{"compound": "GeBiSb3Te7", "space_group": "P3m1, trigonal", "system": "biaxially strained by +0.5% in the (0001) plane", "method": "PBE0@PBE", "remark": "doubtful: the step to a band edge, which was taken from another method's bands, may not hold here", "calculated band-gap energy [eV]": 0.77}
{"compound": "Mo3Fe3N (molybdenum iron nitride)", "space_group": "Fd-3m, cubic", "method": "r2SCAN+rVV10", "remark": "not the ground state", "magnetic moment [μB per atom]": 1.02}
{"compound": "theta-alumina", "system": "ε_[001] = +1%, uniaxial", "method": "DFT-PBEsol", "calculated Eg (direct) [eV]": 4.817, "lab value": "unstrained Al2O3 (alpha (corundum), R-3c): optical gap = 8.7 eV (optical absorption)"}
{"compound": "CaMnCo10", "space_group": "P6/mmm", "method": "rev-vdW-DF2", "calculated band-gap energy [eV]": 0.00}
{"compound": "Mg2Zn2S3Se", "space_group": "P3m1, trigonal", "system": "using the Cd2Zn2S3Se cell parameters", "method": "HSE06@PBE", "calculated band-gap energy [eV]": 2.79}
{"compound": "intermetallic TaCo3", "space_group": "R-3m, rhombohedral", "system": "at 5 GPa", "method": "EAM (force field)", "volume per atom [Å^3/atom]": 12.0, "lab value": "TaCo3 (R-3m) at ambient pressure: volume = 12.21 Å³/atom (diffraction)"}
{"compound": "iron(II) bromide (FeBr2)", "system": "ultrathin sheet, using the FeCl2 cell parameters", "method": "WC", "vacuum work function [eV]": 4.91}
{"compound": "2H-tungsten ditelluride", "method": "DFT-HSE06", "calculated band-gap energy [eV]": 1.19, "lab value": "WTe2 (1T', 6-layer polytype): band gap = 0.06 eV (quantum spin Hall monolayer on bilayer graphene/6H-SiC, ARPES)"}
{"compound": "I-gold(I) bromide", "space_group": "I4_1/amd, tetragonal", "method": "optB88-vdW", "calculated Eg (direct) [eV]": 1.752}
{"compound": "tungsten trioxide (WO3)", "space_group": "Cmcm, orthorhombic", "system": "biaxially strained by +1.6% in the (010) plane", "method": "vdW-DF-cx", "elastic strain energy [meV atom⁻¹]": 7.353, "mean in-plane stress (negative in compression) [GPa]": 5.199}
{"compound": "ordered Al0.25In0.75N", "space_group": "Pm-3m, cubic", "system": "using the ScIn3N4 cell parameters", "method": "DFT-r2SCAN", "VRH Poisson's ratio": 0.240, "longitudinal wave velocity of the polycrystalline aggregate [km s⁻¹]": 6.321, "isotropic aggregate VS [km s⁻¹]": 3.696, "θD^el [K]": 527.0}
{"compound": "Ga3AlIn2N6 (gallium aluminum indium nitride)", "space_group": "P31m, trigonal", "method": "DFT-PBEsol", "reciprocal of the direction-averaged inverse hole effective mass [m_e]": 0.381, "GH [GPa]": 85.35, "E_Hill [GPa]": 219.2, "elastic constant C11 [GPa]": 290.2, "elastic constant C12 [GPa]": 117.5}